DFT results

Formula, Symmetry, Case, Theory, Result, expt.
Mg₃As₂, C2/m, -, DFT-HSE06, calculated min. direct gap 1.751 eV; hole eff. mass (directional harmonic avg.) 0.365 m₀, "Mg3As2 (cubic, Ia-3): band gap = 2.6 eV"
Cr4GaTe4Se4, F-43m, -, DFT-PBEsol, V/N 21.0 A^3/atom, -
MgZn₃S₂Se₂, Fmm2, -, DFT-r2SCAN, enthalpy of formation -1.06 eV per atom, -
VTe, Cmcm, "(001) biaxial strain, ε = +1%", MACE-MPA-0+D3(BJ) (machine-learned potential), V/N 20.5 A^3/atom, unstrained VTe (P63/mmc): volume = 20.61 Å³/atom (diffraction)
PtSCl2, P-1, -1.2% biaxial strain in the (100) plane, DD-RSH-CAM, calculated bandgap 3.50 eV, -
ErZrCo₂, P4/mmm, -, DFT-HSE06, calculated bandgap 0.00 eV, -
CsCrSb₂S₇, C2, -, DFT-HSE06, calculated bandgap 2.44 eV, -
Sr₂Au₄AgSn₃, P-4m2, "(001) in-plane biaxial strain of +2%, no out-of-plane cell relaxation", DFT-HSE06, DOS within ~0.2 eV of EF 0.310 states/eV per atom; ΔE vs. the undeformed cell 7.820 meV atom⁻¹; average in-plane stress (tensile positive) 2.428 GPa, -
Ba₄BiI₅, Immm, -, DFT-r2SCAN, calculated bandgap 1.56 eV, -
Au9In4, P-43m, "+3% biaxial strain in the (001) plane, other dimensions held", WC, DOS within ~0.4 eV of EF 0.260 states/eV per atom, -
YC, P63/mmc, -, r2SCAN+SOC, enthalpy of formation 0.15 eV per atom, -
Mg2AgGaTe3Se, Cm, -, DFT (LDA), hole eff. mass (directional harmonic avg.) 0.292 m₀, -